crystal, space group, case, observed, method, remark, result
CsRbH2Te2, "Pm, no. 6", -, -, WC, -, calculated smallest direct gap 2.367 eV
Al6PAs4Sb, "P3m1, no. 156", -, -, GGA-PBEsol, -, elastic constant C13 35.55 GPa; elastic constant C33 143.8 GPa; elastic constant C44 29.41 GPa; Poisson's ratio (Hill average) 0.277; Vickers hardness (empirical estimate) 5.537 GPa; longitudinal speed of sound in a polycrystal 5.718 km/s
AuCa, "Cmcm, no. 63", -, -, GGA-PBEsol, -, volume 27.3 Å³/atom
CoNi2, "I4/mmm, no. 139", "(001)-plane biaxial strain: +1%, cell clamped out of plane", -, GGA-PBEsol, -, net moment 0.99 μB/atom
SnSi3, Cm, -, -, LDA, -, volume 22.5 Å³/atom
RbLi2Sb, "R3m, no. 160", -, -, GGA-PBEsol, doubtful: the gap is so narrow that the bands may be inverted, mean electron mass 0.16 m_e
AgInGeSe4, "I-4, no. 82", +0.5% uniaxial deformation along [001], -, DD-r²SCANH, -, calculated smallest direct gap 2.131 eV
MgZnCd2TeSe3, "Cm, no. 8", -, -, r²SCAN, -, energy of formation -0.85 eV/atom
ZrSi2O6, P-31m, -, -, rigid-ion Morse (force field), -, lowest optical phonon at the zone centre (negative if imaginary) 191.5 cm⁻¹
SrZn2P2, "I4/mmm, no. 139", -, "SrZn2P2 (P-3m1): band gap = 1.7 eV (powder, diffuse reflectance)", HSE03, -, calculated band gap 0.70 eV
Li3Ti3Ir3SnSi2, "Imm2, no. 44", "biaxial ε∥ = +2.25%, (100) plane", -, r²SCAN+D3(BJ)-ATM+SOC, -, "energy relative to the unstrained cell 14.77 meV/atom; mean in-plane stress, positive in tension 7.273 GPa"
ZrNiCuAl, "F-43m, no. 216", "biaxial ε∥ = +1.5%, (001) plane", -, rev-vdW-DF2, -, "density of states within about 0.2 eV of the Fermi level 0.459 states/eV per atom; mean Fermi velocity 3.669 10⁵ m/s; energy relative to the unstrained cell 2.995 meV/atom; mean in-plane stress, positive in tension 2.389 GPa"